Calculated properties

monoclinic Li2GeO3 (space group P21/c, no. 14) by r²SCAN → mean atomic volume 11.0 Å³ per atom; vs experimental value: Li2GeO3 (Cmc21): volume 10.66 Å³/atom (diffraction)
CaNiF6 (space group P-31c) by r²SCAN → mean atomic volume 13.1 Å³ per atom
β-Li3Sb by r2SCAN+rVV10 → mean atomic volume 17.4 Å³ per atom; vs experimental value: volume 17.64 Å³/atom (diffraction)
orthorhombic AcMnO3 (space group Imma, no. 74) by r²SCAN → mean atomic volume 12.5 Å³ per atom
trigonal Os2SbO6 (space group P-31m, no. 162) by r2SCAN+rVV10 → mean atomic volume 10.9 Å³ per atom
NdFe3(BO3)4 (space group R32) by r2SCAN+U → mean atomic volume 10.2 Å³ per atom; vs experimental value: volume 10.07 Å³/atom (diffraction)
tetragonal CsLiHg2Br6 (space group I4/mcm, no. 140) by r2SCAN+rVV10 → mean atomic volume 37.5 Å³ per atom
triclinic KCuP2S6 (space group P1, no. 1) by r²SCAN → mean atomic volume 22.3 Å³ per atom
K2Pt3S4 (space group Fddd) by r²SCAN → mean atomic volume 23.9 Å³ per atom
tetragonal Fr2PdCl4 (space group I4/mmm, no. 139) by HSEsol → mean atomic volume 38.6 Å³ per atom
monoclinic MgSiO2(OH)2 (space group Pm, no. 6) by r2SCAN+rVV10 → mean atomic volume 7.2 Å³ per atom
rhombohedral Zr2FeAl3 (space group R-3m, no. 166) by r²SCAN → mean atomic volume 17.0 Å³ per atom
trigonal CaI2 (space group P-3m1, no. 164) by GGA-PBE → mean atomic volume 46.8 Å³ per atom
TlCr5Te8 (space group C2/m) by GGA-PBE → mean atomic volume 26.8 Å³ per atom
BiCoO3 (space group Pcca) by r2SCAN+U → mean atomic volume 13.8 Å³ per atom
rhombohedral Mn2TeO6 (space group R3, no. 146) by r2SCAN+U → mean atomic volume 12.1 Å³ per atom